Simulation summary

MnP-type PdSn
functional: rVV10
density of electronic states g(E) within roughly 0.2 eV on either side of the Fermi level: 0.277 states/eV per atom

hexagonal Ga₃Al₃Ag₂Fe in P-62m
functional: MACE-MPA-0 (machine-learned potential)
remark: without LO-TO splitting
highest phonon wavenumber at q = 0 (without LO–TO splitting): 293 1/cm

Hf2TiMoN2 in Amm2
functional: DFT (PBEsol)
remark: without LO-TO splitting
highest phonon wavenumber at q = 0 (without LO–TO splitting): 625 1/cm

trigonal Zn₂Co₃Si in P-3m1
functional: DFT (r2SCAN)
density of electronic states g(E) within roughly 0.2 eV on either side of the Fermi level: 0.354 states/eV per atom

monoclinic AlGaInSb₃ in Cm, uniaxially strained by +1.5% along [001]
functional: hybrid DFT (HSE06)
largest Sb–ligand distance in the first coordination shell: 2.837 Å
mean transverse strain ε_trans: -0.464 %

monoclinic ordered ScNbFeSi₀.₅Ge₁.₅ in Cm
functional: PET-MAD-S 1.6 (machine-learned potential)
mean atomic volume: 15.8 A^3/atom

zinc-blende aluminium arsenide
functional: MACE-MPA-0 (machine-learned potential)
mean atomic volume: 23.4 A^3/atom
experimental value: volume = 22.67 Å³/atom (diffraction)

LaIrSbO6 in P-31c
functional: DFT (r2SCAN)
cell length a: 5.305 Å
c-axis lattice parameter: 10.33 Å
theoretical density: 7.244 g/cm^3
average nearest-neighbor distance: 2.056 Å

wurtz-stannite CdCu₂SiS₄, at a pressure of 5 GPa
functional: hybrid DFT (HSE06)
largest Cd–ligand distance in the first coordination shell: 2.517 Å
relative change in volume ΔV/V0: -5.768 %

orthorhombic Al₅GaAs₆ in Pmm2, (001)-plane biaxial strain: +2.4%
functional: DFT (PBEsol)
E(ε) − E(0): 8.373 meV atom⁻¹
average in-plane stress (tensile positive): 2.405 GPa

IrCo2PtSi4 in Pmmm, on the lattice of IrCo2NiSi4
functional: DFT (PBEsol)
net magnetization: 0.09 μB per atom

tetragonal SnCoAg₂S₄ in I-4
functional: hybrid DFT (HSE06)
net magnetization: 0.00 μB per atom

tetragonal ordered Cd₀.₄Hg₀.₆Te in I-4m2
functional: SCAN+rVV10
calculated bandgap energy: 0.00 eV

rhombohedral gallium monosulfide in R-3m, uniaxially strained by -1.2% along [11-20]
functional: DFT (r2SCAN)
orientationally averaged effective hole mass (harmonic average): 0.510 m_e

tetragonal BiLi₃Se₄ in I-42m
functional: r2SCAN+D3(BJ)
remark: doubtful
average electron effective mass: 0.56 m_e

tetragonal CuLa₃N₃ in P4/mmm
functional: MACE-MPA-0 (machine-learned potential)
bulk modulus B0: 102 GPa

rhombohedral ordered Cd₀.₅Hg₀.₅S in R3m, (10-10)-plane biaxial strain: +1.5%
functional: hybrid DFT (HSE06)
calculated minimum direct energy gap: 0.995 eV
E(ε) − E(0): 2.944 meV atom⁻¹
average in-plane stress (tensile positive): 1.232 GPa

Ti3WCu3 in R3m
functional: DFT (PBEsol)
density of electronic states g(E) within roughly 0.2 eV on either side of the Fermi level: 0.965 states/eV per atom

Li4Zn3 in I4/mmm
functional: LDA (VWN)
density of electronic states g(E) within roughly 0.2 eV on either side of the Fermi level: 0.348 states/eV per atom

tetragonal Zn₄O₃S in I-42m
functional: hybrid DFT (HSE06)
calculated minimum direct energy gap: 2.305 eV

Yb3InC in Pm-3m
functional: BEEF-vdW
optical reflectivity at a wavelength of 589 nm: 53.47 %
index of refraction at 589 nm: 1.238
k at 589 nm: 2.373
index of refraction at 193 nm: 0.631
k at 193 nm: 1.285

trigonal GaScSi₂ in P-3m1
functional: r2SCAN+SOC
density of electronic states g(E) within roughly 0.2 eV on either side of the Fermi level: 0.279 states/eV per atom

orthorhombic ZnRb₂S₂ in Ibam
functional: DFT (PBEsol)
remark: doubtful
orientationally averaged effective hole mass (harmonic average): 1.746 m_e

tetragonal InRh₂Mn in P4/mmm, (001)-plane biaxial strain: -2%
functional: SevenNet-0 (machine-learned potential)
E(ε) − E(0): 3.724 meV atom⁻¹
average in-plane stress (tensile positive): -1.744 GPa

tetragonal W₁₂AlNb₂ in I4/m, strained +3% in shear between [110] and [001]
functional: DFT (PBEsol)
calculated bandgap energy: 0.00 eV

tetragonal In₃Ir₄Fe in P4/mmm
functional: hybrid DFT (HSE06)
formation energy from the elements: -0.22 eV atom⁻¹

monoclinic C₁₆H₆S₆ in C2/c, at a pressure of 3 GPa
functional: r2SCAN+D3(BJ)-ATM
orientationally averaged effective hole mass (harmonic average): 0.965 m_e

rhombohedral W₃Ta₅ in R32, uniaxially strained by +2% along [0001]
functional: r2SCAN+rVV10
density of electronic states g(E) within roughly 0.2 eV on either side of the Fermi level: 1.013 states/eV per atom

trigonal VSnS₂Se₂ in P-3m1
functional: rVV10
bulk modulus B0: 39 GPa

cubic Na₂CsSb in Fm-3m
functional: DFT (LDA)
orientationally averaged effective hole mass (harmonic average): 0.200 m_e
arithmetic mean of the Voigt and Reuss shear moduli: 11.10 GPa
isotropic Young's modulus in the Voigt–Reuss–Hill (VRH) scheme: 28.53 GPa
elastic constant C11: 45.07 GPa
elastic constant C12: 10.57 GPa

cubic Hg₃MnSe₄ in P-43m, spin polarisation off
functional: DFT (r2SCAN)
density of electronic states g(E) within roughly 0.4 eV on either side of the Fermi level: 0.603 states/eV per atom
energy difference ΔE with respect to the ferromagnetically initialised state: 2751 meV per Mn atom

monoclinic Co₂Cu₁₃ in C2/m
functional: hybrid DFT (HSE06)
calculated bandgap energy: 0.00 eV